DFT results

Compound	Space group	System	Theory	Remark	Result	measured
neutral loss of NH2 on electron ionization of gaseous CoF2(NH2) (products: CoF2⁺ + NH2 + 2 e⁻)	-	-	PBE0-D3(BJ)//ωB97X-D3(BJ)	not checked against measurements	thermochemical threshold energy at 0 K 12.68 eV	-
initially bare rutile TiO2(110), after adsorbing 7.8 HBr per nm²	-	removal of one surface atom as TiBr4(g), 1.15 nm² cell	r2SCAN+rVV10	not checked against measurements; an upper bound; sensitive to the slab's thickness	removal energy (at the easiest site found, with any ligands taken from the surface) 2.00 eV	-
amorphous silicon oxycarbide with 9% C and no H (modelled as Si42C10O64)	-	reaction Si-O + H2 → Si-H + H-O of one molecule with one Si-O bond, at one 1.63 Å bond picked as typical, with the attacked Si bonded to 4 O, and the leaving O to 2 Si at an angle of 134° to the bond, in the product	r2SCAN+rVV10	the glass is a bond-switching model	distance from the attacked Si to the leaving O 2.20 Å; distance from the attacked Si to the molecule's attacking H 1.47 Å; distance from the molecule's attacking H to the transferred H 2.47 Å; distance from the leaving O to the transferred H 0.98 Å	-
gas-phase reaction Mg(EtCp)2 + H2O → Mg(EtCp)(OH) + EtCpH	-	-	transition-state theory on r2SCAN-D4//PBE0-D3(BJ)	not checked against measurements; the saddle lies below the separated products; the barrier from the reactants' complex may be much higher	log10 of the rate per molecule in s⁻¹ under 100 Pa of the co-reactant (200 °C) 2.4; log10 of the rate per molecule in s⁻¹ under 100 Pa of the co-reactant (300 °C) 2.4; log10 of the rate per molecule in s⁻¹ under 100 Pa of the co-reactant (400 °C) 2.5	-
low-cristobalite SiO2(101) (single-silanol coverage: 4.9 nm⁻²)	-	band of the Ru-C stretch of CH bonded to two C and Ru (mixed with the skeletal bend at Ru bonded to five C and two O; skeletal bend at CH bonded to two C and Ru; one mode per cell) at the reacting site after the step O-H* + Ru(EtCp)(dmpd) → O-Ru(EtCp)* + Hdmpd (dmpd = 2,4-dimethylpentadienyl), 1.6 nm² cell	rev-vdW-DF2	not checked against measurements; the product may have lower forms; less sure, as it couples to atoms that were held	infrared intensity (per cell, field normal to the surface) 1.1 km/mol	-
Re substituting for Mo at the Σ5 (310)[001] symmetric tilt grain boundary in bcc Mo	-	one Re atom per 0.31 nm² of boundary, pulled along its normal at 0 K with the lateral lattice held, 52-site bicrystal 5.2 Å across at its narrowest with boundaries 13 Å apart, strain counted from the clean bicrystal's length, tension positive	PBEsol	not fully relaxed	normal stress (at 14.25% strain) 18.6 GPa; normal stress (at 15% strain) 20.3 GPa	-
abstraction reaction SiH3Cl + H → SiH3 + HCl in the gas phase	-	-	PW6B95-D3(BJ)//ωB97X-D3(BJ)	the same calculation in ωB97M-V missed its lab check on activation energies; a lower saddle may exist	activation enthalpy at 298 K (from separated reactants, doublet path) 67.2 kJ/mol	-
neutral F atom interacting with a neutral Os atom in vacuum	-	lowest electronic state found, relative to the separate atoms	scalar-relativistic PBE0	not checked against measurements; lacks spin-orbit coupling, which matters here	interaction energy (0.8 Å apart) 168.7 eV; interaction energy (0.9 Å apart) 98.20 eV; interaction energy (1 Å apart) 57.39 eV; interaction energy (1.1 Å apart) 32.56 eV; interaction energy (1.2 Å apart) 17.24 eV; interaction energy (1.3 Å apart) 7.983 eV	-
polar orthorhombic hafnium dioxide	No. 29	C on the O site complexed with C on the O site, in its lowest form at each charge	r²SCAN	the supercell may bias an open shell's anisotropy; not checked against measurements	lowest principal value of the elastic dipole (positive if it expands the crystal) (charge +1, Fermi level at the valence band top) -3.2 eV; middle principal value of the elastic dipole (positive if it expands the crystal) (charge +1, Fermi level at the valence band top) 10.9 eV; highest principal value of the elastic dipole (positive if it expands the crystal) (charge +1, Fermi level at the valence band top) 23.1 eV	-
CHCHCHCHCO on Co(0001)	-	-	rev-vdW-DF2	-	shortest bond from adsorbate C to surface Co 1.87 Å; shortest bond from adsorbate O to surface Co 2.11 Å; C-H bond length within the adsorbate 1.14 Å; longest C-C bond length within the adsorbate 1.46 Å; C-O bond length within the adsorbate 1.32 Å	-
orthorhombic LaPd intermetallic	No. 63	axes a < c < b	r²SCAN	-	lattice constant a 3.972 Å; lattice constant b 11.115 Å; lattice constant c 4.643 Å	a = 3.947, b = 11.036, c = 4.663 Å (Guinier powder diffraction, on the paper's own axes)
H-Ge(100) surface (2×1, 1 H on each dimer atom)	-	etch step (*Ge)2(*GeH)GeH + NH3(g) → (*Ge)(*GeH)GeH(NH2) + *GeH (NH3 breaking the Ge-Ge back bond), 1.28 nm² cell	r2SCAN+rVV10	its k-points omit Γ, so the gap may be too wide	highest occupied level of the slab (before the step, relative to vacuum) -4.93 eV; lowest unoccupied level of the slab (before the step, relative to vacuum) -3.54 eV	-
unsupported w-AlN(10-10) film (P6_3mc, 2 cation layers)	-	bare	r2SCAN+rVV10	not checked against measurements; it may have no barrier to the lower form; only metastable	spacing between cation layers 1 and 2 (counted from the surface, mean of both faces) 2.538 Å	-
aqueous complexation reaction [Sc(H2O)7]³⁺ + H3SiO4⁻ = [Sc(H3SiO4)(H2O)5]²⁺ + 2 H2O	-	ligand, in any protonation state: silicate	ωB97M-V/SMD//B3LYP-D4 with no outer waters	this method missed its lab check; the method's mean absolute error on like measurements is 8.1 log units	log10 of the binding constant at 25 °C 19.6; standard Gibbs energy of reaction at 25 °C -111.9 kJ/mol	-
aqueous B-O scission with HF2⁻ as the etching species (B(OH)2-OB(OH)2 cluster for B2O3)	-	3 further explicit waters, etchant at 1 mol/L, associative path	r2SCAN-D4/SMD//B3LYP-D4	this method missed its lab check	Gibbs energy barrier at 25 °C (largest rise from the reactants or any minimum reached first) 34.7 kJ/mol; log10 of the Eyring rate per bond in s⁻¹ (25 °C, 1 mol/L of etchant) 6.7	-
S at the Σ11 STGB (boundary plane (113), tilt axis [1-10]) in fcc Rh	-	interstitial, 8.35 solute atoms per nm²	PBEsol + Landauer transport	the same calculation in r2SCAN missed its lab check on pure metals' clean boundaries; the solute changed the boundary's structure; may not be converged	specific resistance added to the clean boundary's 0.316 fΩ m²; specific resistance 0.517 fΩ m²; mean electron reflection probability 54.8 %; Landauer conductance per area 1.060 ×10¹⁵ S/m²	-
Ga-As bond oxidation in an aqueous medium with H2O2 as the oxidizing agent (GaAs represented by a Ga(OH)2(H2O)-AsH2 cluster)	-	no further explicit waters, etchant at 1 mol/L, multistep oxidation	ωB97M-V/SMD//B3LYP-D4	this method missed its lab check; probably too high, as this functional overestimates saddles with a long O-O bond; includes the metal's uptake of water; the metal may hold too few waters	electronic energy of the second transition state relative to the separated reactants (Ga-O forms, As-O forms, Ga-As breaks, O-O breaks and 2 H transfers) 75.8 kJ/mol	-
the gas-phase reaction Si(NMe2)3(NEt2) → Si(NHEt)(NMe2)3 + C2H4	-	-	transition-state theory on PBE0-D3(BJ)	not checked against measurements	log10 of the high-pressure rate constant in s⁻¹ (200 °C) -18.3; log10 of the high-pressure rate constant in s⁻¹ (300 °C) -12.8; log10 of the high-pressure rate constant in s⁻¹ (400 °C) -8.9	-
formation of [HfF4(OH)2]²⁻ from [HfF3(OH)3]²⁻ and HF in aqueous solution with release of H2O	-	-	ωB97M-V/SMD//B3LYP-D4 with no outer waters	not checked against measurements, and ωB97M-V/SMD's mean absolute error on binding constants is 8.1 log units	log10 of the equilibrium constant at 25 °C 13.6; standard Gibbs energy of reaction at 25 °C -77.7 kJ/mol	-
aqueous Zr-O scission with HF2⁻ as the etching species (ZrF3-OZr(OH)3 cluster for ZrO2)	-	3 further explicit waters, etchant at 1 mol/L, a path on which the metal first binds the new group	LC-ωPBE-D3(BJ)/SMD//B3LYP-D4	this method missed its lab check; includes the metal's uptake of water; the metal may hold too few waters; forms with a further bridge, which can be much lower, were left out	Gibbs energy of the third intermediate relative to the separated reactants (with the bond whole and a new group other than water on the metal, 25 °C) -169.6 kJ/mol; Gibbs energy of the fourth transition state relative to the separated reactants (Zr-O breaks, 25 °C) -118.1 kJ/mol; Gibbs energy of the product complex relative to the separated reactants (25 °C) -156.3 kJ/mol	-
beta-silicon nitride	-	Au at an interstitial site, charge +1, atom: N with 3 Si at 1.77 to 1.78 Å and 1 Au at 2.37 Å, 2.4 Å from the defect	HSE06 ΔSCF on r2SCAN geometries	such values missed their lab check	core-level N 1s binding-energy shift (relative to the same site in the perfect crystal) 0.95 eV; core-level N 1s binding-energy shift (relative to the mean over N's sites in the perfect crystal) 1.05 eV	-
bare Ru(0001)	-	C atom (bonded to 3 H and N; one of 2 alike) of intact adsorbed SiMe3(NMe2), coverage 0.99 per nm²	r2SCAN ΔSCF on r2SCAN+rVV10 geometries	its lab check passed, but had no case like this	core-level C 1s binding energy (from the Fermi level, calibrated to one measured line) 285.54 eV	-
first transition state in the aqueous cleavage of the Si-Si bond of SiH2(OH)-SiH2SiH3 (a cluster model of silicon) by water	-	3 further explicit waters, in pure water, direct path with no adduct; at this point: Si-O forms, Si-Si breaks and H transfer	B3LYP-D4/C-PCM	-	Si-Si distance (bond to the leaving group) 3.087 Å; magnitude of the imaginary frequency 92 cm-1; Si-O distance (forming bond) 1.706 Å; angle between the forming bond and the bond to the leaving group 166 degrees	-
wurtzite GaN	P63mc	As on Ga's site, charge +2, atom: N with 1 As at 1.83 Å and 3 Ga at 2.04 to 2.05 Å, 1.8 Å from the defect	r2SCAN ΔSCF	such values missed their lab check	core-level N 1s binding-energy shift (relative to the perfect crystal) 1.86 eV; initial-state part of the N 1s shift (relative to the perfect crystal) 1.94 eV; final-state (screening) part of the N 1s shift (relative to the perfect crystal) -0.08 eV	-
the aqueous cleavage of the Si-N bond of SiF3-N(SiH3)2 (a cluster model of silicon nitride) by water (helped by F⁻)	-	3 further explicit waters, etchant at 1 mol/L, a second alternative to the lowest path found, associative path	r2SCAN-D4/SMD//B3LYP-D4	this method missed its lab check; rough, as a constrained structure stands in for a saddle; ωB97M-V's Si-N barriers are far below those from measured etch rates	Gibbs energy barrier at 25 °C (largest rise from the reactants or any minimum reached first) 72.8 kJ/mol	-
t-phase Hf0.5Zr0.5O2 (P42/nmc) with 6.25% Er (cation-site basis) and 1.56% compensating O vacancies (O-site basis)	-	clamped to the polar phase's (001) plane at -2% biaxial strain, in its own lowest orientation, one quasi-random Hf15Zr15Er2O63 cell	r2SCAN+rVV10	not checked against measurements; 4f levels left out	calculated band gap (counting any defect levels) 4.53 eV	-
gas-phase dissociative ionization e⁻ + SiCl2(NEtMe) → SiCl(NEtMe) + Cl⁺ + 2 e⁻	-	-	CCSD(T)//ωB97X-D3(BJ)	not checked against measurements	thermochemical threshold energy at 0 K 15.51 eV	-
SiCH2CHCH2/CoSi(100) with mixed Co/Si termination	-	-	optB88-vdW//rev-vdW-DF2	the same calculation in rev-vdW-DF2 missed its lab check	formation energy (against CH4(g), SiH4(g) and H2(g)) 1.66 eV	-
clean, 2×1-reconstructed (001) face of silicon	-	band of the antisymmetric deformation of SnH3 bonded to Si (2 modes per cell) at the reacting site after the step SnH4(g) → SnH3* + H* (at the two atoms of one dimer (bare Si and bare Si)), 2.4 nm² cell	PBEsol	not checked against measurements; the product may have lower forms; rough, from few k-points	infrared intensity (per cell, summed over both in-plane directions) 120 km/mol	-
tetragonal tantalum germanide (Ta5Ge3)	No. 140	r2SCAN structure	HSE06 + Boltzmann transport with a constant mean free path	the same calculation in r2SCAN missed its lab check; the mean Hall coefficient's sign depends on the scattering that is assumed	apparent carrier density from the size of the mean Hall coefficient at 295 K 0.425 ×10²² cm⁻³; Hall mobility at 295 K per nm of mean free path 4.85 cm²/(V s)	-
bare W(110)	-	reaction [C4H7O]* + HfI4 → I* + [C4H7O]HfI3* at a full inhibitor layer of butanal (bound by butanal → C4H7O* + ½ H2; 4.0 per nm²), 1.48 nm² cell, gas at 10 Pa	transition-state theory on rev-vdW-DF2//r2SCAN+rVV10	not checked against measurements; a product has no bond to the surface, and might desorb; from a constrained structure, not a true saddle; the product can fall back, so it assumes a further step that takes 1 s; the top may be a constrained point on the way into the layer; with estimated vibrations	log10 of the net rate per site in s⁻¹, ignoring competing reactions (150 °C) -7.5; log10 of the net rate per site in s⁻¹, ignoring competing reactions (250 °C) -8.8; log10 of the net rate per site in s⁻¹, ignoring competing reactions (350 °C) -9.7	-
SiH3Br on the Si-terminated (10-12) surface of NbSi2	-	-	rev-vdW-DF2	-	zero-point energy change on adsorption -0.02 eV; net Bader charge on the adsorbate -0.58 e; work function change on adsorption (one adsorbate per 1.53 nm²) 0.07 eV; highest harmonic wavenumber of the adsorbate 2118 cm-1	-